Relaxed structures from a DFT study of B on Te's site in Bi2Te3 (R-3m)

They can include metastable forms and reference structures, such as a clean host or a free molecule. Learned potentials proposed many of the starting structures, and made any amorphous part.

A periodic cell (BBi20Te29, charge +4, atomic moments summing to 0.6 μB), relaxed in r2SCAN+rVV10 with forces of up to 0.22 eV/Å left:
50
Lattice="-10.9873 3.8061 0 -2.1975 6.3435 -10.4599 -2.1975 -8.8809 -10.4599" pbc="T T T"
Bi -13.296 -0.315 -18.86
Bi -8.917 -0.093 -18.859
Te -13.245 2.482 -17.312
Te -11.093 -1.389 -17.072
Te -6.685 -1.322 -17.122
Te -8.866 2.456 -17.109
B -12.597 2.848 -15.244
Te -13.137 4.781 -14.402
Te -13.282 -2.468 -14.266
Te -11.226 1.404 -14.319
Te -8.811 -2.499 -14.241
Te -6.571 1.238 -14.191
Te -8.832 5.026 -14.25
Bi -11.071 -3.763 -12.61
Bi -6.828 -3.989 -12.498
Bi -6.612 3.807 -12.534
Bi -13.374 -0.039 -12.437
Bi -10.921 3.767 -12.355
Bi -13.192 7.866 -12.405
Bi -8.655 -0.072 -12.346
Bi -4.389 0.056 -12.343
Te -8.845 -5.073 -10.563
Te -6.622 -1.255 -10.488
Te -11.173 -1.244 -10.54
Te -4.392 2.441 -10.519
Te -6.657 6.304 -10.457
Te -2.244 6.299 -10.509
Te -4.494 -5.103 -10.422
Te -2.225 -1.297 -10.376
Te -8.808 2.492 -10.439
Te -11.027 6.289 -10.428
Bi -2.415 -6.222 -8.425
Bi -8.698 -2.45 -8.388
Bi -11.003 1.255 -8.392
Bi -8.827 5.004 -8.352
Bi -4.475 5.068 -8.357
Bi -4.385 -2.591 -8.267
Bi -2.251 1.153 -8.32
Bi -6.589 1.271 -8.287
Te -2.253 -3.875 -6.58
Te -4.467 -0.093 -6.57
Te -8.807 -0.039 -6.625
Te -11.048 3.712 -6.604
Te -2.313 3.747 -6.583
Te -6.648 3.77 -6.583
Te -2.204 -1.229 -3.788
Te -4.475 2.511 -3.838
Te -8.82 2.571 -3.829
Bi -6.662 1.208 -2.087
Bi -2.297 1.273 -2.066

A periodic cell (BBi20Te29, charge +5), relaxed in r2SCAN+rVV10 with forces of up to 0.16 eV/Å left:
50
Lattice="-10.9873 3.8061 0 -2.1975 6.3435 -10.4599 -2.1975 -8.8809 -10.4599" pbc="T T T"
Bi -13.306 -0.38 -18.897
Bi -8.856 -0.11 -18.825
Te -11.057 -1.386 -17.087
Te -6.622 -1.316 -17.065
Te -8.762 2.422 -17.036
Te -13.297 2.766 -16.944
B -13.793 4.681 -16.047
Te -8.785 -2.569 -14.256
Te -13.205 -2.499 -14.249
Te -10.937 1.196 -14.24
Te -8.771 5.008 -14.224
Te -6.494 1.244 -14.144
Te -13.101 5.046 -14.023
Bi -11.042 -3.848 -12.576
Bi -8.775 -0.071 -12.581
Bi -6.548 3.834 -12.496
Bi -13.169 7.83 -12.47
Bi -6.82 -4.026 -12.421
Bi -10.774 3.554 -12.417
Bi -13.05 -0.161 -12.316
Bi -4.447 0.134 -12.172
Te -8.823 -5.084 -10.502
Te -11.031 -1.312 -10.494
Te -4.329 2.497 -10.456
Te -2.22 6.312 -10.453
Te -4.434 -5.112 -10.409
Te -8.726 2.446 -10.407
Te -10.999 6.306 -10.365
Te -6.6 6.295 -10.42
Te -6.569 -1.305 -10.28
Te -13.131 2.484 -10.335
Bi -2.325 -6.386 -8.505
Bi -4.514 -2.557 -8.499
Bi -10.887 1.269 -8.373
Bi -2.204 1.111 -8.263
Bi -8.758 4.986 -8.349
Bi -4.44 5.088 -8.267
Bi -6.479 1.262 -8.211
Bi -8.657 -2.504 -8.148
Te -4.395 -0.149 -6.559
Te -10.976 3.697 -6.576
Te -2.271 3.707 -6.556
Te -2.057 -4.051 -6.514
Te -8.709 -0.009 -6.538
Te -6.599 3.771 -6.535
Te -2.164 -1.224 -3.801
Te -8.755 2.539 -3.818
Te -4.443 2.51 -3.793
Bi -2.229 1.257 -2.053
Bi -6.622 1.188 -2.026

A periodic cell (BBi20Te29, charge +4, atomic moments summing to 0.6 μB), relaxed in r2SCAN+rVV10 with forces of up to 0.10 eV/Å left:
50
Lattice="-10.9873 3.8061 0 -2.1975 6.3435 -10.4599 -2.1975 -8.8809 -10.4599" pbc="T T T"
Bi -8.842 -0.106 -18.972
Bi -13.273 -0.05 -18.989
Te -11.052 -1.331 -17.284
Te -13.22 2.491 -17.298
Te -6.603 -1.287 -17.215
Te -9.034 2.284 -17.065
Te -13.188 -2.485 -14.408
Te -8.802 -2.511 -14.415
Te -6.495 1.339 -14.36
Te -10.951 1.221 -14.296
Te -13.092 5.113 -14.337
Bi -11.041 -3.853 -12.721
Bi -8.718 0.007 -12.719
Bi -13.12 7.692 -12.663
Bi -6.822 -3.913 -12.577
Bi -10.939 3.806 -12.628
Bi -6.614 3.855 -12.603
Bi -12.991 -0.169 -12.486
Bi -4.316 0.29 -12.498
Te -8.799 -5.063 -10.678
Te -10.974 -1.284 -10.628
Te -8.757 2.485 -10.562
Te -4.357 2.555 -10.625
Te -11.013 6.333 -10.605
Te -6.599 6.353 -10.606
Te -4.435 -4.744 -10.444
Te -6.269 -1.391 -10.426
Te -2.449 -1.415 -10.406
B -4.384 -2.546 -9.864
Bi -2.187 -6.348 -8.552
Bi -8.819 5.041 -8.574
Bi -10.955 1.255 -8.48
Bi -6.569 1.312 -8.467
Bi -4.432 5.157 -8.48
Bi -8.713 -2.577 -8.392
Bi -2.188 1.294 -8.424
Bi -4.381 -2.544 -7.454
Te -8.76 -0.035 -6.75
Te -10.991 3.774 -6.76
Te -6.644 3.82 -6.782
Te -2.231 3.852 -6.739
Te -1.943 -4.008 -6.586
Te -4.392 0.312 -6.519
Te -8.763 2.561 -3.993
Te -6.617 -1.287 -3.903
Te -2.188 -1.194 -3.943
Te -4.452 2.605 -3.94
Bi -2.236 1.258 -2.269
Bi -6.653 1.231 -2.194
Te -0.038 0.033 -0.16

A periodic cell (BBi20Te29, charge +4, atomic moments summing to 0.7 μB), relaxed in r2SCAN+rVV10 with forces of up to 0.11 eV/Å left:
50
Lattice="-10.9873 3.8061 0 -2.1975 6.3435 -10.4599 -2.1975 -8.8809 -10.4599" pbc="T T T"
Bi -8.784 0.046 -18.874
Bi -13.165 -0.01 -18.765
Te -13.202 2.616 -17.176
Te -10.953 -1.231 -17.118
Te -6.574 -1.183 -17.136
Te -8.854 -2.4 -14.307
Te -6.511 1.31 -14.311
Te -10.92 1.419 -14.287
Te -13.111 5.12 -14.332
Te -13.485 -2.241 -14.127
B -4.39 -6.174 -12.826
Bi -6.659 3.795 -12.691
Bi -13.08 7.605 -12.74
Bi -11.102 -3.708 -12.605
Bi -8.737 0.098 -12.604
Bi -10.901 3.929 -12.547
Bi -6.866 -3.639 -12.351
Bi -12.896 0.192 -12.311
Bi -4.324 0.3 -12.331
Te -4.397 -5.075 -10.827
Te -8.867 -4.928 -10.576
Te -4.338 2.63 -10.563
Te -10.916 6.505 -10.569
Te -10.957 -1.144 -10.532
Te -6.563 -1.11 -10.451
Te -8.761 2.623 -10.48
Te -13.052 -5.01 -10.395
Te -13.115 2.706 -10.426
Te -6.689 6.394 -10.431
Bi -2.135 -6.268 -8.483
Bi -4.356 -2.38 -8.362
Bi -10.968 1.383 -8.353
Bi -6.6 1.368 -8.437
Bi -2.169 1.375 -8.37
Bi -8.814 5.053 -8.391
Bi -8.679 -2.424 -8.253
Bi -4.397 5.21 -8.317
Te -4.387 0.072 -6.66
Te -6.575 3.861 -6.659
Te -6.536 -3.753 -6.638
Te -2.205 -3.727 -6.642
Te -8.769 0.093 -6.617
Te -11.012 3.873 -6.605
Te -2.228 3.922 -6.597
Te -2.197 -1.444 -4.165
Te -6.564 -1.12 -3.888
Te -8.709 2.69 -3.89
Te -4.055 2.837 -3.672
Bi -6.549 1.373 -2.095
Bi -2.166 0.409 -1.795

A periodic cell (BBi20Te29, charge +4, atomic moments summing to 0.6 μB), relaxed in r2SCAN+rVV10 with forces of up to 0.20 eV/Å left:
50
Lattice="-10.9873 3.8061 0 -2.1975 6.3435 -10.4599 -2.1975 -8.8809 -10.4599" pbc="T T T"
Bi -13.276 -0.359 -18.914
Bi -8.838 -0.082 -18.817
Te -11.046 -1.37 -17.088
Te -6.601 -1.324 -17.09
Te -8.795 2.436 -17.066
Te -13.287 2.731 -16.929
B -13.788 4.648 -16.034
Te -13.199 -2.499 -14.258
Te -8.759 -2.554 -14.25
Te -10.964 1.198 -14.234
Te -8.776 5.006 -14.208
Te -6.512 1.224 -14.138
Te -13.121 5.037 -14.003
Bi -11.021 -3.801 -12.556
Bi -8.797 -0.079 -12.542
Bi -6.549 3.816 -12.485
Bi -13.165 7.827 -12.452
Bi -6.747 -3.998 -12.438
Bi -13.226 -0.069 -12.448
Bi -10.801 3.542 -12.406
Bi -4.455 0.061 -12.191
Te -8.782 -5.081 -10.506
Te -11.048 -1.262 -10.476
Te -2.207 6.315 -10.46
Te -4.412 -5.114 -10.408
Te -8.726 2.457 -10.384
Te -4.338 2.462 -10.449
Te -10.988 6.302 -10.359
Te -6.588 6.288 -10.425
Te -6.588 -1.316 -10.277
Te -13.141 2.481 -10.324
Bi -2.285 -6.382 -8.514
Bi -4.521 -2.583 -8.459
Bi -10.894 1.25 -8.372
Bi -2.203 1.109 -8.263
Bi -8.745 4.984 -8.335
Bi -4.412 5.068 -8.284
Bi -8.765 -2.474 -8.25
Bi -6.491 1.247 -8.202
Te -10.97 3.701 -6.572
Te -2.239 3.724 -6.554
Te -2.047 -4.071 -6.508
Te -4.395 -0.151 -6.545
Te -8.727 -0.019 -6.539
Te -6.578 3.766 -6.529
Te -2.161 -1.237 -3.793
Te -4.415 2.515 -3.793
Te -8.751 2.561 -3.788
Bi -2.216 1.255 -2.057
Bi -6.599 1.197 -2.02

A periodic cell (BBi20Te29, charge +1), relaxed in r2SCAN+rVV10 with forces of up to 0.23 eV/Å left:
50
Lattice="-10.9873 3.8061 0 -2.1975 6.3435 -10.4599 -2.1975 -8.8809 -10.4599" pbc="T T T"
Bi -12.988 0.193 -19.016
Bi -8.676 0.034 -18.705
Te -13.186 2.575 -17.171
Te -11.018 -1.206 -17.135
Te -6.533 -1.239 -17.101
Te -8.79 2.553 -17.017
B -4.788 -5.033 -14.916
Te -8.629 -2.435 -14.331
Te -13.732 -2.034 -14.279
Te -10.976 1.319 -14.226
Te -6.461 1.287 -14.176
Te -13.211 5.074 -14.214
Te -8.788 5.105 -14.217
Bi -5.896 -3.602 -13.293
Bi -4.325 -0.247 -12.48
Bi -8.701 0.019 -12.52
Bi -10.997 3.798 -12.525
Bi -6.579 3.783 -12.452
Bi -13.227 7.62 -12.499
Bi -10.756 -3.82 -12.396
Bi -13.243 0.3 -12.344
Te -8.731 -4.982 -10.562
Te -13.175 -4.988 -10.506
Te -4.43 -4.962 -10.46
Te -10.966 -1.161 -10.441
Te -6.561 -1.209 -10.397
Te -8.793 2.578 -10.426
Te -4.374 2.563 -10.411
Te -11.038 6.347 -10.449
Te -6.681 6.413 -10.433
Te -2.186 -1.113 -10.293
Bi -2.192 -6.252 -8.476
Bi -6.601 1.234 -8.461
Bi -4.566 5.088 -8.45
Bi -4.424 -2.552 -8.362
Bi -8.781 -2.423 -8.327
Bi -10.988 1.308 -8.299
Bi -8.831 5.06 -8.325
Bi -2.28 1.283 -8.246
Te -2.299 4.054 -6.707
Te -2.209 -3.801 -6.614
Te -8.799 0.032 -6.595
Te -4.462 -0.008 -6.6
Te -6.642 3.829 -6.61
Te -11.025 3.851 -6.531
Te -4.385 2.471 -3.839
Te -2.192 -1.192 -3.747
Te -8.781 2.613 -3.735
Bi -6.786 1.144 -1.917
Bi -2.279 1.235 -1.923

A periodic cell (BBi20Te29, charge -2, atomic moments summing to 0.6 μB), relaxed in r2SCAN+rVV10 with forces of up to 0.15 eV/Å left:
50
Lattice="-10.9873 3.8061 0 -2.1975 6.3435 -10.4599 -2.1975 -8.8809 -10.4599" pbc="T T T"
Bi -8.717 -0.046 -18.841
Bi -13.211 0.108 -18.768
Bi -13.748 2.883 -17.519
Te -11.023 -1.283 -17.158
Te -6.56 -1.301 -17.214
Te -8.823 2.449 -17.066
B -13.221 2.655 -15.179
Te -11.34 1.487 -14.467
Te -4.157 -2.337 -14.382
Te -13.176 4.823 -14.379
Te -13.18 -2.466 -14.284
Te -8.776 -2.495 -14.265
Te -6.593 1.316 -14.26
Bi -10.94 -3.743 -12.567
Bi -13.169 -0.028 -12.456
Bi -8.872 -0.042 -12.492
Bi -6.608 3.802 -12.541
Bi -6.581 -3.85 -12.386
Bi -4.49 0.048 -12.438
Bi -10.983 3.836 -12.442
Bi -13.213 7.866 -12.366
Te -8.772 -5.057 -10.551
Te -11.005 6.314 -10.552
Te -2.216 -8.833 -10.509
Te -4.383 -5.078 -10.506
Te -10.987 -1.263 -10.488
Te -6.602 -1.242 -10.502
Te -8.774 2.528 -10.466
Te -4.406 2.542 -10.486
Te -6.608 6.368 -10.491
Te -2.217 -1.29 -10.433
Bi -11.104 1.18 -8.35
Bi -6.634 1.258 -8.397
Bi -2.219 1.251 -8.413
Bi -8.83 5.068 -8.444
Bi -4.415 5.153 -8.385
Bi -8.849 -2.558 -8.328
Bi -4.37 -2.615 -8.307
Te -2.22 -3.917 -6.679
Te -11.018 3.793 -6.678
Te -6.651 3.763 -6.685
Te -2.222 3.791 -6.687
Te -8.829 -0.071 -6.648
Te -4.412 -0.037 -6.643
Te -6.588 -1.246 -3.828
Te -2.175 -1.206 -3.816
Te -8.808 2.581 -3.815
Te -4.395 2.636 -3.818
Bi -6.611 1.279 -2.098
Bi -2.222 1.32 -2.082

A periodic cell (BBi20Te29, charge +5), relaxed in r2SCAN+rVV10 with forces of up to 0.19 eV/Å left:
50
Lattice="-10.9873 3.8061 0 -2.1975 6.3435 -10.4599 -2.1975 -8.8809 -10.4599" pbc="T T T"
Bi -13.311 -0.33 -18.863
Bi -8.929 -0.117 -18.864
Te -13.251 2.485 -17.313
Te -11.092 -1.389 -17.076
Te -6.69 -1.316 -17.102
Te -8.837 2.449 -17.088
B -12.616 2.874 -15.246
Te -13.157 4.8 -14.405
Te -13.28 -2.48 -14.271
Te -11.221 1.433 -14.338
Te -8.844 5.035 -14.269
Te -8.83 -2.505 -14.248
Te -6.566 1.26 -14.202
Bi -11.083 -3.815 -12.645
Bi -6.627 3.825 -12.554
Bi -6.895 -4.008 -12.489
Bi -8.641 -0.055 -12.376
Bi -10.927 3.769 -12.373
Bi -13.183 7.885 -12.409
Bi -13.21 -0.172 -12.277
Bi -4.425 0.127 -12.274
Te -8.876 -5.083 -10.558
Te -11.118 -1.29 -10.539
Te -6.629 -1.257 -10.504
Te -8.814 2.499 -10.456
Te -4.384 2.483 -10.534
Te -6.662 6.316 -10.458
Te -2.252 6.312 -10.508
Te -4.493 -5.102 -10.425
Te -2.239 -1.298 -10.399
Te -11.026 6.298 -10.429
Bi -2.427 -6.209 -8.4
Bi -10.995 1.274 -8.384
Bi -8.83 5.003 -8.364
Bi -4.372 -2.57 -8.27
Bi -8.635 -2.503 -8.322
Bi -2.249 1.149 -8.323
Bi -6.592 1.273 -8.299
Bi -4.492 5.093 -8.341
Te -2.248 -3.851 -6.577
Te -4.469 -0.077 -6.575
Te -8.806 -0.043 -6.637
Te -11.047 3.715 -6.605
Te -2.328 3.735 -6.599
Te -6.653 3.761 -6.592
Te -8.816 2.552 -3.864
Te -2.206 -1.228 -3.799
Te -4.483 2.511 -3.843
Bi -6.671 1.197 -2.102
Bi -2.304 1.264 -2.074

A periodic cell (BBi38Te56, charge +5), relaxed in r2SCAN+rVV10:
95
Lattice="-4.3949 10.1496 -10.4599 -15.3822 3.8061 0 -4.3949 12.687 10.4599" pbc="T T T"
Bi -17.686 12.464 -8.601
Bi -8.869 12.637 -8.44
Bi -13.194 12.738 -8.4
Te -6.598 11.399 -6.765
Te -4.404 7.596 -6.74
Te -15.41 11.442 -6.721
Te -11.004 11.386 -6.732
Te -13.232 15.23 -6.701
Te -8.826 15.202 -6.719
Te -17.686 15.441 -6.524
B -18.237 17.372 -5.644
Te -13.199 10.134 -3.778
Te -8.801 17.784 -3.766
Te -10.989 6.333 -3.745
Te -6.627 6.358 -3.701
Te -17.564 10.155 -3.709
Te -8.795 10.152 -3.701
Te -15.286 13.903 -3.71
Te -10.932 13.97 -3.737
Te -6.579 13.968 -3.707
Te -13.15 17.759 -3.7
Te -17.563 17.784 -3.631
Bi -4.406 5.095 -2.069
Bi -15.382 8.826 -2.071
Bi -11.091 8.848 -2.072
Bi -13.068 12.656 -2.063
Bi -6.613 16.493 -2.131
Bi -8.805 20.308 -2.092
Bi -8.833 5.001 -2.025
Bi -13.191 5.088 -2.049
Bi -8.768 12.731 -2.019
Bi -10.938 16.515 -1.993
Bi -13.177 20.297 -1.997
Bi -17.54 20.563 -2.001
Bi -6.86 8.785 -1.945
Bi -17.325 12.613 -1.915
Bi -15.181 16.398 -1.94
Bi -19.857 16.651 -1.712
Te -15.41 11.43 -0.059
Te -6.603 3.829 0.023
Te -2.196 3.812 0.007
Te -13.176 7.638 -0.001
Te -8.79 7.639 0.001
Te -10.947 11.401 0.039
Te -6.564 11.424 0.011
Te -17.574 15.231 0.015
Te -13.155 15.193 -0.025
Te -8.762 15.238 0.015
Te -19.771 19.029 -0.044
Te -15.414 19.021 -0.046
Te -10.979 19.023 -0.005
Te -13.183 22.843 0.001
Te -17.608 22.855 -0.013
Te -10.996 3.878 0.054
Te -4.366 7.604 0.094
Te -21.971 22.842 0.052
Bi -15.535 6.266 1.853
Bi -2.43 6.378 1.94
Bi -12.959 10.162 2.038
Bi -13.217 17.777 1.982
Bi -15.402 21.545 2.004
Bi -11.04 21.534 2.039
Bi -6.615 6.327 2.092
Bi -11.056 6.354 2.061
Bi -8.718 10.191 2.106
Bi -4.364 10.191 2.102
Bi -15.4 13.963 2.064
Bi -10.942 13.956 2.074
Bi -6.588 13.976 2.076
Bi -17.549 17.731 2.064
Bi -8.857 17.713 2.063
Bi -19.76 21.607 2.196
Te -17.565 12.672 3.743
Te -13.163 12.684 3.711
Te -15.358 16.488 3.737
Te -11.033 16.497 3.735
Te -13.204 20.277 3.717
Te -15.134 8.664 3.839
Te -10.89 8.923 3.77
Te -6.567 8.878 3.777
Te -8.763 12.716 3.784
Te -19.757 16.525 3.772
Te -6.601 16.487 3.768
Te -17.539 20.276 3.759
Te -6.614 11.421 6.715
Te -15.403 11.523 6.735
Te -10.956 11.498 6.737
Te -13.191 15.221 6.735
Te -17.6 15.259 6.71
Te -8.802 15.263 6.723
Te -19.79 19.013 6.702
Bi -6.612 13.949 8.391
Bi -15.407 14.026 8.425
Bi -10.952 14.01 8.471
Te -4.397 12.68 10.442

A periodic cell (BBi38Te56, charge +4, atomic moments summing to 0.6 μB), relaxed in r2SCAN+rVV10:
95
Lattice="-4.3949 10.1496 -10.4599 -15.3822 3.8061 0 -4.3949 12.687 10.4599" pbc="T T T"
Te -19.754 13.99 -10.401
Bi -17.606 12.473 -8.511
Bi -8.837 12.672 -8.416
Bi -13.212 12.777 -8.378
Te -17.597 15.217 -6.763
Te -4.392 7.601 -6.719
Te -15.376 11.352 -6.724
Te -11.016 11.435 -6.701
Te -6.604 11.428 -6.713
Te -13.232 15.24 -6.704
Te -8.801 15.226 -6.689
B -17.003 15.579 -4.709
Te -15.66 14.137 -3.77
Te -17.581 17.46 -3.778
Te -10.991 6.329 -3.737
Te -6.622 6.379 -3.713
Te -17.616 10.181 -3.677
Te -13.176 10.188 -3.722
Te -8.773 10.161 -3.727
Te -6.552 13.94 -3.713
Te -10.975 13.993 -3.715
Te -13.213 17.789 -3.655
Te -8.796 17.82 -3.718
Bi -4.452 5.109 -2.057
Bi -15.367 8.887 -2.065
Bi -10.996 8.86 -2.081
Bi -6.572 8.926 -2.063
Bi -8.766 12.712 -2.056
Bi -6.591 16.474 -2.101
Bi -13.193 5.11 -2.01
Bi -8.811 5.055 -2.025
Bi -10.937 16.545 -1.999
Bi -13.149 20.344 -1.99
Bi -8.776 20.347 -1.986
Bi -12.967 12.659 -1.903
Bi -17.51 20.539 -1.91
Bi -17.659 12.591 -1.799
Bi -19.874 16.462 -1.788
Bi -15.294 16.575 -1.828
Te -15.496 11.505 -0.096
Te -19.764 18.891 -0.109
Te -10.993 3.823 0.019
Te -6.617 3.816 0.043
Te -4.464 7.607 0.047
Te -13.196 7.652 0.001
Te -8.731 7.687 -0.023
Te -11.019 11.429 -0.048
Te -6.662 11.412 0.036
Te -13.18 15.239 0.028
Te -8.788 15.234 0.013
Te -10.994 19.043 0.033
Te -15.392 19.055 0.039
Te -21.96 22.805 0.038
Te -17.601 22.805 -0.035
Te -13.195 22.862 0.042
Te -2.211 3.852 0.053
Te -17.612 15.223 0.078
Bi -10.912 6.436 1.888
Bi -15.575 6.456 1.979
Bi -8.832 17.732 2.044
Bi -10.992 21.582 2.042
Bi -6.598 6.31 2.103
Bi -13.204 10.125 2.107
Bi -17.65 10.193 2.071
Bi -4.398 10.176 2.101
Bi -15.401 13.991 2.09
Bi -10.989 13.978 2.075
Bi -6.625 13.961 2.052
Bi -17.574 17.739 2.104
Bi -13.187 17.797 2.075
Bi -19.779 21.536 2.143
Bi -15.376 21.593 2.103
Bi -8.744 10.132 2.18
Te -11.026 8.891 3.749
Te -13.193 12.69 3.741
Te -15.444 8.939 3.751
Te -6.602 8.858 3.817
Te -17.596 12.715 3.776
Te -8.793 12.705 3.775
Te -19.802 16.503 3.77
Te -15.372 16.498 3.781
Te -10.998 16.482 3.767
Te -6.613 16.471 3.761
Te -17.553 20.285 3.787
Te -13.175 20.32 3.767
Te -13.18 15.242 6.743
Te -17.619 15.271 6.741
Te -19.795 19.034 6.744
Te -15.364 11.465 6.76
Te -10.966 11.485 6.761
Te -6.585 11.459 6.775
Te -8.763 15.249 6.759
Bi -15.404 14.021 8.402
Bi -10.928 14.019 8.452
Bi -6.568 13.975 8.483

A periodic cell (BBi38Te56, charge +5), relaxed in r2SCAN+rVV10:
95
Lattice="-4.3949 10.1496 -10.4599 -15.3822 3.8061 0 -4.3949 12.687 10.4599" pbc="T T T"
Bi -17.671 12.474 -8.586
Bi -8.849 12.648 -8.416
Bi -13.187 12.746 -8.378
Te -4.408 7.615 -6.705
Te -15.411 11.445 -6.683
Te -11.003 11.398 -6.69
Te -6.588 11.4 -6.722
Te -13.231 15.24 -6.662
Te -8.82 15.219 -6.682
Te -17.689 15.451 -6.534
B -18.235 17.388 -5.65
Te -10.989 6.327 -3.776
Te -13.192 10.119 -3.806
Te -10.94 13.953 -3.781
Te -8.794 17.776 -3.804
Te -6.628 6.351 -3.739
Te -17.567 10.148 -3.749
Te -8.802 10.136 -3.742
Te -15.298 13.901 -3.743
Te -6.579 13.953 -3.747
Te -13.145 17.747 -3.745
Te -17.534 17.787 -3.642
Bi -13.201 5.078 -2.069
Bi -4.424 5.084 -2.081
Bi -15.389 8.82 -2.089
Bi -11.087 8.844 -2.081
Bi -13.085 12.647 -2.078
Bi -6.623 16.486 -2.149
Bi -8.814 20.302 -2.108
Bi -8.842 5.008 -2.045
Bi -6.858 8.786 -1.966
Bi -8.782 12.724 -2.046
Bi -10.943 16.5 -2.022
Bi -13.191 20.294 -2.024
Bi -17.554 20.555 -2.007
Bi -17.336 12.6 -1.931
Bi -15.182 16.386 -1.946
Bi -19.856 16.641 -1.735
Te -15.407 11.43 -0.061
Te -6.599 3.829 0.03
Te -2.205 3.81 0.004
Te -10.991 3.87 0.045
Te -13.168 7.636 -0.002
Te -8.771 7.642 -0.01
Te -10.967 11.405 0.041
Te -6.569 11.426 0.02
Te -17.57 15.227 0.017
Te -13.148 15.192 -0.021
Te -8.765 15.235 0.01
Te -19.774 19.022 -0.048
Te -15.404 19.022 -0.035
Te -10.982 19.024 -0.013
Te -21.977 22.842 0.047
Te -13.188 22.844 -0.002
Te -17.603 22.857 -0.004
Te -4.372 7.603 0.095
Bi -15.529 6.281 1.864
Bi -2.42 6.396 1.943
Bi -13.199 17.782 2.013
Bi -11.03 21.538 2.05
Bi -15.386 21.553 2.03
Bi -11.047 6.346 2.078
Bi -6.607 6.341 2.105
Bi -12.966 10.16 2.057
Bi -8.711 10.193 2.123
Bi -4.359 10.2 2.118
Bi -15.386 13.963 2.09
Bi -10.931 13.964 2.095
Bi -6.576 13.984 2.099
Bi -17.542 17.739 2.083
Bi -8.845 17.728 2.079
Bi -19.755 21.613 2.204
Te -10.891 8.916 3.803
Te -6.572 8.895 3.816
Te -17.574 12.676 3.777
Te -13.158 12.692 3.758
Te -8.761 12.722 3.815
Te -19.764 16.529 3.808
Te -15.365 16.494 3.775
Te -11.026 16.506 3.78
Te -6.604 16.503 3.803
Te -17.55 20.285 3.792
Te -13.202 20.288 3.759
Te -15.167 8.683 3.877
Te -6.607 11.418 6.68
Te -15.398 11.494 6.689
Te -10.962 11.49 6.701
Te -17.593 15.247 6.676
Te -13.194 15.219 6.696
Te -8.805 15.25 6.686
Te -19.783 19.006 6.665
Bi -6.624 13.949 8.368
Bi -15.412 14.01 8.397
Bi -10.97 14.004 8.45
Te -4.402 12.678 10.445

A periodic cell (BBi38Te56, charge +4, atomic moments summing to 0.6 μB), relaxed in r2SCAN+rVV10:
95
Lattice="-4.3949 10.1496 -10.4599 -15.3822 3.8061 0 -4.3949 12.687 10.4599" pbc="T T T"
Te -19.759 13.987 -10.409
Bi -17.598 12.485 -8.493
Bi -6.584 8.904 -8.396
Bi -8.821 12.686 -8.391
Bi -13.196 12.772 -8.36
Te -17.61 15.211 -6.793
Te -4.402 7.609 -6.684
Te -15.384 11.371 -6.68
Te -11.011 11.443 -6.66
Te -6.599 11.439 -6.672
Te -13.24 15.256 -6.669
Te -8.809 15.242 -6.647
B -16.997 15.57 -4.747
Te -10.988 6.326 -3.769
Te -6.611 6.375 -3.751
Te -13.18 10.172 -3.751
Te -8.773 10.152 -3.763
Te -15.656 14.117 -3.824
Te -17.582 17.458 -3.826
Te -8.799 17.806 -3.751
Te -17.61 10.178 -3.707
Te -6.553 13.938 -3.743
Te -10.973 13.977 -3.748
Te -13.207 17.775 -3.689
Bi -4.457 5.099 -2.074
Bi -15.376 8.875 -2.078
Bi -10.996 8.852 -2.086
Bi -6.564 8.931 -2.1
Bi -8.772 12.704 -2.068
Bi -6.609 16.475 -2.112
Bi -13.197 5.1 -2.028
Bi -8.815 5.066 -2.04
Bi -10.954 16.53 -2.011
Bi -13.161 20.337 -2.006
Bi -8.789 20.339 -2.008
Bi -12.979 12.643 -1.915
Bi -17.526 20.535 -1.925
Bi -17.664 12.58 -1.796
Bi -19.889 16.47 -1.783
Bi -15.308 16.557 -1.844
Te -15.49 11.497 -0.083
Te -19.772 18.911 -0.097
Te -10.984 3.818 0.017
Te -6.612 3.819 0.048
Te -2.217 3.848 0.048
Te -4.463 7.606 0.047
Te -13.193 7.656 0.005
Te -8.745 7.679 -0.017
Te -11.02 11.438 -0.049
Te -6.665 11.409 0.039
Te -13.181 15.234 0.027
Te -8.788 15.231 0.014
Te -10.993 19.043 0.032
Te -15.392 19.052 0.034
Te -21.965 22.808 0.03
Te -17.595 22.809 -0.031
Te -13.192 22.862 0.04
Te -17.612 15.22 0.084
Bi -10.893 6.437 1.887
Bi -15.559 6.469 1.987
Bi -6.601 6.319 2.121
Bi -13.191 10.144 2.123
Bi -17.638 10.199 2.097
Bi -4.391 10.178 2.118
Bi -15.386 13.993 2.115
Bi -10.977 13.984 2.092
Bi -6.61 13.966 2.076
Bi -17.563 17.748 2.122
Bi -8.819 17.741 2.061
Bi -13.173 17.796 2.091
Bi -15.363 21.598 2.121
Bi -8.754 10.137 2.19
Bi -19.772 21.556 2.157
Te -15.428 8.942 3.786
Te -11.029 8.88 3.784
Te -6.617 8.876 3.847
Te -17.598 12.728 3.819
Te -13.188 12.705 3.79
Te -8.794 12.712 3.807
Te -19.8 16.513 3.807
Te -15.376 16.508 3.817
Te -10.997 16.495 3.801
Te -6.608 16.486 3.797
Te -17.568 20.296 3.817
Te -13.18 20.32 3.801
Te -6.588 11.443 6.733
Te -15.368 11.45 6.717
Te -10.966 11.472 6.728
Te -13.179 15.24 6.708
Te -8.77 15.242 6.713
Te -17.608 15.259 6.706
Te -19.784 19.026 6.706
Bi -15.409 14.011 8.382
Bi -10.944 14.014 8.433
Bi -6.582 13.968 8.454
